ZrHfO₄ (R-3m); SCAN; theoretical Eg^dir 4.242 eV
MgZnO₂ (R-3m); r2SCAN; theoretical Eg^dir 3.417 eV; vs experimental value: MgZnO2 (alloy, P63mc): band gap 4.5 eV (film)